Calculated properties

## BaCo$_{3}$Pb$_{2}$ (space group P6/mmm)
PBEsol+DMFT results
largest persistent d-electron local moment in the paramagnet: 0.524 Bohr magnetons
largest instantaneous d-shell magnetic moment: 1.432 Bohr magnetons
quasi-particle mass in units of the bare band mass: 2.169

## Ca2Co2SnSi (space group P21/m), 2 + 2 superlattice
PBEsol results
cell volume per atom: 20 Å³/atom

## As$_{2}$BiSbSc$_{4}$ (space group R-3m), 1 + 1 superlattice
vdW-DF3-opt2 results
electronic DOS in a window of about ±0.4 eV centered on the Fermi energy: 0.252 states/eV per atom

## BaH$_{2}$In$_{2}$Sn$_{2}$Sr (space group Pc), 2 + 2 superlattice
r2SCAN results
cell volume per atom: 26 Å³/atom

## L12 TiZn$_{3}$ (space group Pm-3m)
r2SCAN results
electronic DOS in a window of about ±0.4 eV centered on the Fermi energy: 0.693 states/eV per atom

## Co$_{8}$Cu$_{2}$TaW (space group P-4m2), 2 + 2 superlattice
r2SCAN results
electronic DOS in a window of about ±0.4 eV centered on the Fermi energy: 0.990 states/eV per atom
spin polarisation near the Fermi level: -44.80 %
highest spin magnetic moment among all atomic sites: 1.604 Bohr magnetons

## AlCo$_{2}$CuGaTi (space group Pmm2), 1 + 1 superlattice
PET-OMat-S (machine-learned potential) results
cell volume per atom: 13 Å³/atom

## Sc3ZnN (space group Pm-3m)
LDA results
electronic DOS in a window of about ±0.4 eV centered on the Fermi energy: 0.914 states/eV per atom

## V2B3 (space group Cmcm)
r2SCAN results
lattice parameter a: 3.022 angstrom
lattice parameter b: 18.34 angstrom
c-axis length: 2.970 angstrom
theoretical density: 5.421 g/cm3
average distance from each atom to its closest neighbor: 1.938 angstrom
average distance d$_{avg}$ from V to the 7 nearest atoms: 2.257 angstrom
experiment: a = 3.06, b = 18.429, c = 2.984 Å (diffraction, on the paper's own axes)

## niobium arsenide (space group I4$_{1}$md)
PET-MAD-S 1.6 (machine-learned potential) results
C$_{44}$: 92.83 GPa
Voigt-Reuss-Hill Poisson ratio ν$_{VRH}$: 0.262
longitudinal wave velocity of the polycrystalline aggregate: 5.854 km/s
transverse sound velocity v$_{t}$ of the polycrystalline aggregate: 3.324 km/s
θ$_{D}$ from the mean sound velocity: 423.2 K
experiment: Debye temperature = 450 K (Weyl semimetal phase, single crystal, calorimetric, thermal relaxation calorimetry)

## MnTa$_{2}$W (space group P4/mmm)
r2SCAN results
lattice parameter a: 3.145 angstrom
c-axis length: 6.319 angstrom
theoretical density: 15.96 g/cm3
average distance from each atom to its closest neighbor: 2.708 angstrom
average distance d$_{avg}$ from W to the 8 nearest atoms: 2.769 angstrom

## YCoFeSiGe (space group P-4m2), 1 + 1 superlattice
PET-OMat-S (machine-learned potential) results
compression modulus: 135 GPa

## Au$_{3}$BiInSb (space group Cmmm), 1 + 1 superlattice
PBEsol results
cell volume per atom: 23 Å³/atom

## Fe4MnCoPt4Ni2 (space group P4mm), 1 + 1 superlattice
HSE06 results
remark: doubtful: differences from other cells or methods may come from unequal k-meshes, smearings or other settings
electronic DOS in a window of about ±0.4 eV centered on the Fermi energy: 0.386 states/eV per atom
spin polarisation near the Fermi level: -43.21 %

## As$_{2}$Au$_{3}$CsKRb (space group R3m), 1 + 1 superlattice
r2SCAN results
formation energy from the elements: -0.6 eV/atom

## PdPtV$_{6}$ (space group Pm-3), 1 + 1 superlattice
HSE06 results
theoretical band-gap energy: 0.0 eV

## MoNi$_{3}$ (space group P6$_{3}$/mmc)
SevenNet-l3i5 (machine-learned potential) results
formation energy from the elements: -0.1 eV/atom

## Cr2Mn3In (space group P4/mmm)
r2SCAN results
theoretical density: 8.617 g/cm3
average distance from each atom to its closest neighbor: 2.439 angstrom
lattice parameter a: 2.843 angstrom
c-axis length: 9.147 angstrom
average distance d$_{avg}$ from In to the 14 nearest atoms: 2.858 angstrom

## Co$_{2}$Nb$_{3}$Ni$_{2}$Ta (space group I4mm), 1 + 1 superlattice
SevenNet-l3i5 (machine-learned potential) results
C$_{44}$: 64.24 GPa
highest Γ-point phonon frequency of the simulation cell: 267.1 cm⁻¹
Voigt-Reuss-Hill Poisson ratio ν$_{VRH}$: 0.403
longitudinal wave velocity of the polycrystalline aggregate: 5.638 km/s
transverse sound velocity v$_{t}$ of the polycrystalline aggregate: 2.271 km/s
θ$_{D}$ from the mean sound velocity: 316.1 K

## AlGaS2Te (space group Pmm2), 2 + 2 superlattice
DSH results
theoretical band-gap energy: 3.7 eV

## SiC (space group Cmmm)
r2SCAN results
cell volume per atom: 15 Å³/atom
experiment: SiC (24-layer polytype, R3m): volume = 10.37 Å³/atom (diffraction)

## LiMgYAg (space group Pmm2), 2 + 2 superlattice
r2SCAN results
remark: doubtful: the cells may differ in a second way, such as a distortion that only some of them made, so their differences needn't come from the stated change
electronic DOS in a window of about ±0.4 eV centered on the Fermi energy: 0.728 states/eV per atom

## C$_{3}$NbTaTi$_{2}$ (space group Cm), 1 + 1 superlattice
PBEsol results
electronic DOS in a window of about ±0.4 eV centered on the Fermi energy: 0.375 states/eV per atom

## AlGaMgSe$_{4}$ (space group P2), 2 + 2 superlattice
r2SCAN results
remark: doubtful
directional harmonic mean hole mass ⟨1/m$_{h}$*⟩⁻¹: 0.953 mₑ

## cadmium germanium nitride (space group I-42d)
RS-DDH results
theoretical band-gap energy: 2.0 eV

## As$_{2}$STe$_{2}$, two-dimensional structure, two layers, parallel, Te over Te
v2-sregTM results
E$_{vac}$ − E$_{CBM}$: 4.0 eV

## AlScZr (space group P3m1), 2 + 2 superlattice
r2SCAN results
cell volume per atom: 21 Å³/atom

## MnMo$_{2}$TiV$_{4}$ (space group Pmmm), 1 + 1 superlattice
r2SCAN results
average distance d$_{avg}$ from Mn to the 14 nearest atoms: 2.749 angstrom

## Ti4GeB2P (space group P-6m2)
PBEsol results
cell volume per atom: 14 Å³/atom

## CrCu$_{2}$SbTe$_{4}$ (space group R-3m), 2 + 2 superlattice
MACE-MPA-0 (machine-learned potential) results
cell volume per atom: 32 Å³/atom

## D03-ordered triiron aluminide
PBEsol results
cell volume per atom: 11 Å³/atom

## Pd4AgAuSn2 (space group P4/mmm), 1 + 1 superlattice
vdW-DF3-opt2 results
electronic DOS in a window of about ±0.4 eV centered on the Fermi energy: 0.399 states/eV per atom